At the AM05 level, NiB (Cmcm) (under uniaxial strain of -1.5% in the [010] direction) shows a volume of 7.8 A^3/atom. As measured, unstrained NiB (Cmcm) has a volume of 8.02 Å³/atom (diffraction).

At the PET-OMAD-S (machine-learned potential) level, Nb2Mo3 (R-3m) shows a volume of 16.1 A^3/atom.

According to r²SCAN, Mo2Ru4AgAl (R-3m) (under uniaxial strain of -1.2% in the [0001] direction) (remark: without LO-TO splitting) has a highest phonon wavenumber at q = 0 (without LO–TO splitting) of 377 cm-1.

At the DD-r2SCANH+SOC level, ZrSnPtSe6 (Cm) shows a calculated lowest direct bandgap of 1.488 eV.

According to GGA-PBEsol, Cu3As (Pm-3m) (remark: without LO-TO splitting) has a highest phonon wavenumber at q = 0 (without LO–TO splitting) of 351 cm-1.

According to r²SCAN, Pd2In3 (P-3m1) (+1.2% uniaxial strain along [0001]) (remark: doubtful) has a strain-induced change in total energy of 1.043 meV per atom.

According to GGA-PBEsol, HgZn3Te4 (P-43m) has a lowest zone-centre optic mode frequency (negative when imaginary) of 32.88 cm-1 and a signed birefringence (n_ε − n_ω) of 0.000.

According to r²SCAN, Cd2BeSeTe2 (Imm2) has a calculated lowest direct bandgap of 1.351 eV.

At the PET-OMat-S (machine-learned potential) level, MoRu2RhAl2 (P4mm) (remark: without LO-TO splitting) shows a highest phonon wavenumber at q = 0 (without LO–TO splitting) of 337 cm-1.

At the LDA level, BaHgAsH (P4/nmm) shows a volume of 20.7 A^3/atom.

At the r²SCAN level, NbIrPb (F-43m) shows a polycrystalline shear modulus in the Voigt-Reuss-Hill approximation of 60.41 GPa, a Hill-averaged Young's modulus of 162.3 GPa, a C11 of 254.6 GPa, a C12 of 132.3 GPa and a C44 of 59.94 GPa.

According to r²SCAN, Nb3Pd (Pm-3n) has a length of lattice vector a of 5.175 Å, a ρ of 9.231 g/cm³ and an average nearest-neighbor distance ⟨d_NN⟩ of 2.664 Å.

According to r²SCAN, BaMgB2O5 (C2) (biaxial ε_∥ = +1%, (100) plane) has a strain-induced change in total energy of 0.899 meV per atom and a half-trace of the in-plane stress tensor (compression negative) of 1.095 GPa.

According to MACE-MPA-0 (machine-learned potential), CrMo2Si (Ama2) has a ΔH_f of -0.27 eV per atom.

According to PET-OMat-S+D3(BJ) (machine-learned potential), RbK5P2 (P3m1) (biaxial ε_∥ = +1.5%, (0001) plane) has a lowest zone-centre optic mode frequency (negative when imaginary) of 50.70 cm-1.

According to r²SCAN, B3 BeS (biaxial ε_∥ = +1%, (110) plane) has a strain-induced change in total energy of 1.908 meV per atom and a half-trace of the in-plane stress tensor (compression negative) of 2.195 GPa.

According to GGA-PBEsol, Rh2Ni3 (I4/mmm) has a bulk modulus B_0 of 239 GPa.

According to mBEEF, beta1-Cu3Al (under uniaxial strain of -1% in the [001] direction) has a volume of 12.0 A^3/atom.

At the r²SCAN level, Mo2Nb2CN3 (Pmm2) shows a volume of 10.5 A^3/atom.

According to BEEF-vdW, HfZrIn (P4/nmm) has a density of states N(E) averaged over approximately E_F ± 0.2 eV of 0.917 states/eV per atom.

At the GGA-PBEsol level, Fr2NbSeI3Cl2 (Cm) shows a volume of 37.6 A^3/atom.

At the GGA-PBEsol level, VInAsF6 (P3) shows a C44 of 2.90 GPa, a max. atomic spin moment m_s of 2.260 Bohr magnetons, a Hill-averaged Poisson ratio of 0.283, a v_L (polycrystal) of 2.361 km/s, a transverse acoustic velocity v_T in polycrystalline form of 1.298 km/s and a Debye temperature derived from elastic moduli of 162.5 K.

At the revPBE0 level, Ge2N2O (Cmc21) (under uniaxial strain of +2% in the [010] direction) shows a calculated lowest direct bandgap of 5.296 eV.

At the DD-r2SCANH level, In3AlP4 (R3m) shows a calculated lowest direct bandgap of 2.033 eV. Experimentally, In3AlP4 (alloy, P63mc) has a band gap of 2.05 eV (nanostructure, 300 K, cathodoluminescence).

According to DSH, Sr4O2IBr3 (Cm) has a calculated electronic band gap of 6.22 eV.

At the r²SCAN level, TiPtSi (P-62m) (remark: without LO-TO splitting) shows a highest phonon wavenumber at q = 0 (without LO–TO splitting) of 412 cm-1.

According to r2SCAN+rVV10, TiNiPd2 (P4/mmm) (pressure: 6 GPa) has a density of states N(E) averaged over approximately E_F ± 0.2 eV of 0.396 states/eV per atom and an average electron speed at the Fermi level of 2.442 10⁵ m/s.

At the r2SCAN+D3(BJ) level, ZrTe2S6 (C2/m) shows a calculated electronic band gap of 1.13 eV.

At the GGA-PBEsol level, Ca2VO3 (Immm) shows a polycrystalline shear modulus in the Voigt-Reuss-Hill approximation of 88.17 GPa, a Hill-averaged Young's modulus of 217.8 GPa, a max. atomic spin moment m_s of 2.103 Bohr magnetons, a Hill-averaged Poisson ratio of 0.235, a v_L (polycrystal) of 7.801 km/s and a transverse acoustic velocity v_T in polycrystalline form of 4.589 km/s.

According to TASK, PtAs2 (C2/c) has an electron band mass of 0.30 m_e.

According to GGA-PBEsol, CsBeSb (P-6m2) has a Debye temperature derived from elastic moduli of 227.3 K.

At the SevenNet-l3i5+D3(BJ) (machine-learned potential) level, Ba2HgO2Br2 (C2/m) (+1.2% uniaxial strain along [001]) shows a strain-induced change in total energy of 0.468 meV per atom and a uniaxial stress σ (positive in tension) of 0.467 GPa.